Simulation summary

monoclinic AuLa2Si2 in C2/m, monoclinic / r2SCAN-L (remark: doubtful: it includes the strain energy of another functional's geometry) / E_f -0.79 eV atom⁻¹
monoclinic In3AsSb2 in C2/m, monoclinic, Sn_Sb (next to 5 In and 1 Sb), sublattice concentration 1/8 / PBEsol / DOS within ~0.4 eV of EF 0.379 states/eV per atom
spinel GeCu2O4 in I41/amd, tetragonal, P_Cu, sublattice concentration 1/8 / r2SCAN (remark: doubtful: the moment doesn't fit the electron count, so bands are partly filled on this k-mesh) / total magnetic moment per cell 0.608 μ_B / highest spin moment of any atom 0.607 μ_B
hexagonal Al3As2Sb in P63mc, hexagonal, V_As^0 (site 2 of 2), supercell of 48 atoms / r2SCAN / calculated electronic gap between occupied and empty levels 0.000 eV
hexagonal Hf3SrAs4 in P63/mmc, hexagonal, Sc_Hf (site 2 of 2), sublattice concentration 1/18 / MACE-MPA-0 (machine-learned potential) / substitution energy -0.74 eV
orthorhombic Ni2AsPO8 in Imm2, orthorhombic / r2SCAN / magnetic moment 0.17 μB per atom
Ba2InGa7 in P-4m2, neutral O interstitial, 30-atom cell / vdW-DF2 / DOS within ~0.4 eV of EF 0.285 states/eV per atom
trigonal Co2Rh3Ru in P3m1, trigonal, (11-20) surface plane, film thickness 4.0 Å / r2SCAN / calculated band gap 0.00 eV
monoclinic V2HfO6 in C2/m, monoclinic / HSE06 / E_f -2.94 eV atom⁻¹
monoclinic Zn2Sc6CS in C2/m, monoclinic / PET-MAD-S 1.6 (machine-learned potential) / E_f -0.76 eV atom⁻¹
rutile tin(IV) oxide in P42/mnm, tetragonal, (101) surface plane, film thickness 10.7 Å / rigid-ion Morse (force field) / surface formation energy 2.02 J/m2
CoNi4 in R-3m / PBEsol / E_f 0.00 eV atom⁻¹
hexagonal RhCuGe in P-62m, hexagonal, Sn_Ge (next to 6 Cu and 3 Rh), sublattice concentration 1/9 / PBEsol / substitution energy 0.52 eV
ScTe4 in P4/mcc, (100) surface, 12.6 Å film / HISS+SOC / calculated min. direct gap 1.182 eV
monoclinic chromium phosphorus tetrasulfide in C2/m, monoclinic / HSE06 / calculated width of the largest electronic gap close to EF 2.216 eV / calculated electronic gap between occupied and empty levels 2.216 eV / highest spin moment of any atom 3.009 μ_B [experiment: optical gap 1.4 eV (optical absorption edge), ordered moment 2.8 μB (for Cr, give or take 0.1, at 3 K, by neutron diffraction, on a powder)]
monoclinic Ni4PdFe in C2/m, monoclinic, (100) surface plane, film thickness 3.8 Å / PBEsol+DMFT / long-time d-shell moment in the paramagnet (maximum over sites) 2.646 μ_B / largest instantaneous d-shell moment m_inst 2.816 μ_B
Pd4Ni, (001) film, about 9 Å thick ({100} on the underlying cubic axes), with Li for the outermost Pd / SCAN+rVV10 / magnetic moment 0.23 μB per atom
hexagonal Mn2HfO3 in P-62c, hexagonal / r2SCAN / ρ 8.040 g/cm3 / average nearest-neighbor distance ⟨dNN⟩ 2.105 angstrom / lattice parameter a 5.217 angstrom / c-axis lattice parameter 5.895 angstrom / average distance from Hf to its 3 nearest neighbors 2.175 angstrom / average distance from Mn to its 3 nearest neighbors 2.122 angstrom
trigonal MoCrCN in P-3m1, trigonal, (11-20) surface plane, film thickness 6.9 Å / r2SCAN+rVV10 (remark: doubtful) / vacuum work function 4.25 eV
tetragonal WTi2P2 in P4/mbm, tetragonal / PET-OMAD-S (machine-learned potential) / average volume per atom 13.7 Å^3/atom
tetragonal GaRh2V in P4/mmm, tetragonal / HSE06 (remark: doubtful: it includes the strain energy of another functional's geometry) / E_f -0.71 eV atom⁻¹
tetragonal In5Ni in I4/mcm, tetragonal, Pb_In (10-fold site), sublattice concentration 1/20 / N12 (remark: doubtful: it includes the strain energy of another functional's geometry) / substitution energy 0.52 eV
tetragonal Al2CuPd in P4/mmm, tetragonal, Cu_Pd^0, relative to the pure elements, supercell of 32 atoms / HSE06 (remark: doubtful: it includes the strain energy of another functional's geometry) / formation energy E_f 1.79 eV
tetragonal NbLaNaKO5 in P4/nmm, tetragonal, Sn_Nb, sublattice concentration 1/4 / AM05 (remark: doubtful: it includes the strain energy of another functional's geometry) / substitution energy 6.05 eV
La6BiAs3Te2 in P-1 / TM / DOS within ~0.4 eV of EF 0.386 states/eV per atom
delafossite copper(I) gallium oxide, Au_Ga, x_Au = 14.3% / PBEsol+SOC / total magnetic moment per cell 1.954 μ_B / highest spin moment of any atom 0.757 μ_B / maximum magnitude of the site-projected orbital moment 0.267 μ_B
rhombohedral Sc2TeSe in R3m, rhombohedral, I_Te, sublattice concentration 1/7 / r2SCAN / DOS within ~0.4 eV of EF 0.570 states/eV per atom
rhombohedral Ga3Y in R-3m, rhombohedral, (10-11) surface plane, film thickness 10.4 Å / vdW-DF3-opt2 / DOS within ~0.2 eV of EF 0.426 states/eV per atom
tetragonal Al5FeSc in P4/mmm, tetragonal / v2-sregTM (remark: doubtful: the average over energy may be far from the value at the Fermi level itself, and can even change the other way) / DOS within ~0.4 eV of EF 0.437 states/eV per atom
trigonal Hg2Cd2SSe3 in P3m1, trigonal, (11-20) surface plane, film thickness 4.3 Å / PBEsol / surface formation energy 0.21 J/m2
rhombohedral GaMg2 in R32, rhombohedral, V_Mg^0 (next to 6 Ga and 6 Mg), 24-atom supercell, Ga-rich conditions / PBEsol (remark: doubtful) / formation energy E_f 0.36 eV
CrPt2Ni in I-4m2 / OFR2 / DOS within ~0.4 eV of EF 1.152 states/eV per atom / highest spin moment of any atom 2.555 μ_B